First-principles data

Task: estimate the PET-MAD-S 1.6 (machine-learned potential) result for ordered ZrGe0.5Sn0.5 (P3m1, No. 156).
Answer: softest optical mode frequency at q = 0 (negative if unstable) -60.52 cm⁻¹

Q: What does AM05 give for VCr2N3 (R32) (on the lattice of VW2N3)?
A: The electronic DOS in a window of about ±0.2 eV centered on the Fermi energy is 0.599 states/eV per atom, the spin polarisation near the Fermi level is 36.84 % and the maximum site-projected spin moment is 0.795 Bohr magnetons.

Q: What does PBE+D3 give for BiSbO4 (Cmmm, No. 65) (+2.4% uniaxial deformation along [001])?
A: The cell volume per atom is 15.0 Å3/atom.
Experimentally, unstrained BiSbO4 (C2/c) has a volume of 12.86 Å³/atom (293 K, diffraction).

Task: estimate the SCAN result for TiIrO4 (I-4m2, No. 119) (+2% uniaxial deformation along [110]).
Answer: electronic DOS in a window of about ±0.2 eV centered on the Fermi energy 0.587 states/eV per atom

Q: What does AM05 give for TiCoNiSi6 (P3m1, No. 156) (+1% uniaxial deformation along [1-100])?
A: The cell volume per atom is 13.9 Å3/atom.

Task: estimate the PBE+D3(BJ) result for W3MoS2Te6 (Pm, No. 6) (under biaxial strain of +2% in the (001) plane).
Answer: electronic DOS in a window of about ±0.4 eV centered on the Fermi energy 0.332 states/eV per atom, strain energy 8.860 meV/atom and mean biaxial stress (tension positive) 3.129 GPa

Q: What does GGA-PBEsol give for Hf2N2S (P63/mmc, No. 194) (under biaxial strain of -4.5% in the (0001) plane)?
A: The harmonic mean of the directional hole effective masses is 0.409 mₑ, the strain energy is 77.40 meV/atom and the mean biaxial stress (tension positive) is -20.96 GPa.

Q: What does PET-OMAD-S (machine-learned potential) give for ordered Pt2Ge0.25Si0.75 (P2/m, No. 10) (remark: without LO-TO splitting)?
A: The maximum zone-center phonon frequency (no LO-TO splitting) is 376 cm⁻¹.

Task: estimate the r2SCAN+D3(BJ) result for alpha-Ta.
Answer: elastic stiffness c44 82.65 GPa
Measurements on it find a C44 of 82 GPa (single crystal, 300 K).

Task: estimate the DFT-LDA result for ZrTiNi2Si4 (Pm, No. 6) (under biaxial strain of +1.5% in the (010) plane).
Answer: cell parameter a 5.128 Å, unit-cell edge length b 3.735 Å, unit-cell edge length c 5.606 Å, calculated density 5.705 g/cm^3, mean NN distance 2.404 Å and shortest Ni–X distance (X in the first shell) 2.317 Å

Task: estimate the PET-OMat-S (machine-learned potential) result for HgAg6Cl8 (Fm-3m, No. 225).
Answer: softest optical mode frequency at q = 0 (negative if unstable) 26.55 cm⁻¹

Q: What does PET-MAD-S 1.6 (machine-learned potential) give for ordered GaAs0.5Sb0.5 (P3m1, No. 156)?
A: The softest optical mode frequency at q = 0 (negative if unstable) is 55.15 cm⁻¹.